Computed values

With r2SCAN, we obtain for O13Rb2W4 (P6) (spin polarization neglected) a mean atomic volume of 14.8 A^3/atom.

Calculations on rock-salt BaO (Fm-3m) with r2SCAN yield a mean atomic volume of 21.3 A^3/atom.

With PBEsol, we obtain for CaGaLi2 (Fm-3m) a mean atomic volume of 19.3 A^3/atom.

Calculations on F12Lu3NaRb2 (P21/m) with r2SCAN yield a mean atomic volume of 17.9 A^3/atom.

Calculations on CaGePd (Pnma) with r2SCAN yield a mean atomic volume of 19.8 A^3/atom.

Calculations on Ga2NbScZr2 (P-3m1) with r2SCAN yield a mean atomic volume of 19.2 A^3/atom.

Calculations on Br2Cl2GePb (P1) with rev-vdW-DF2 yield a mean atomic volume of 29.7 A^3/atom.

Calculations on BaS4Sb2 (Imm2) with r2SCAN+rVV10 yield a mean atomic volume of 27.0 A^3/atom. In experiments on BaS4Sb2 (P21/c), the volume is 26.58 Å³/atom (diffraction).

Calculations on RbNb(PO4)2 (C2/c) with r2SCAN yield a mean atomic volume of 15.9 A^3/atom.

With r2SCAN, we obtain for Ga2GeO5 (C2/c) a mean atomic volume of 9.5 A^3/atom.

Calculations on MgSi2Y2 (P4/mbm) with r2SCAN yield a mean atomic volume of 21.8 A^3/atom.

With r2SCAN, we obtain for AsO6Sb3 (P-1) a mean atomic volume of 18.0 A^3/atom.

Calculations on Br3Cl5NaNb (P1) with optB86b-vdW yield a mean atomic volume of 28.1 A^3/atom.

With r2SCAN, we obtain for Na3Ge3AsP2 (P3m1) a mean atomic volume of 22.5 A^3/atom.

With HSE06, we obtain for BaS2 (C2/c) a mean atomic volume of 29.7 A^3/atom. In the lab, it shows a volume of 29.04 Å³/atom (diffraction).

With r2SCAN, we obtain for Ga6Ge2S3Si (I-42d) a mean atomic volume of 21.9 A^3/atom.

Calculations on I2O5 (P21/c) with r2SCAN+D4 yield a mean atomic volume of 15.2 A^3/atom.

Calculations on CsF6HfNa (F-43m) with r2SCAN+rVV10 yield a mean atomic volume of 18.2 A^3/atom.

With r2SCAN, we obtain for O19Sr7W4 (C2) a mean atomic volume of 13.2 A^3/atom.

With r2SCAN, we obtain for Al3Ba4N6Na (Im-3m) a mean atomic volume of 21.3 A^3/atom.

With r2SCAN, we obtain for GaLiO4Rb4 (I222) a mean atomic volume of 18.4 A^3/atom.

Calculations on F3FeNiO (Amm2) with r2SCAN+U yield a mean atomic volume of 11.1 A^3/atom.

Calculations on HInSSe (Cmc21) with r2SCAN+rVV10 yield a mean atomic volume of 21.1 A^3/atom.

Calculations on Na2O3Te (P21/c) with r2SCAN+rVV10 yield a mean atomic volume of 14.5 A^3/atom. When it is measured, the volume is 14.67 Å³/atom (diffraction).

With PBE, we obtain for TiTa2 (P-3m1) a mean atomic volume of 17.9 A^3/atom.

With r2SCAN, we obtain for B5F2O8Sb (Cmc21) a mean atomic volume of 10.4 A^3/atom.

With r2SCAN, we obtain for Nb2O5 (C2) a mean atomic volume of 14.5 A^3/atom. When Nb2O5 (C2/c) is measured, the volume is 11.91 Å³/atom (diffraction).

With r2SCAN, we obtain for ClLiMg3S3 (P4/mmm) a mean atomic volume of 17.5 A^3/atom.

Calculations on KHCO2 (Imm2) with r2SCAN yield a mean atomic volume of 15.4 A^3/atom.

With r2SCAN, we obtain for NaUTeO6 (Cm) (no spin) a mean atomic volume of 18.1 A^3/atom.

Calculations on Bi3Hf2Ni3 (Imm2) with r2SCAN yield a mean atomic volume of 21.6 A^3/atom.

With r2SCAN+D4, we obtain for TiH2Se3 (P21) a mean atomic volume of 21.8 A^3/atom.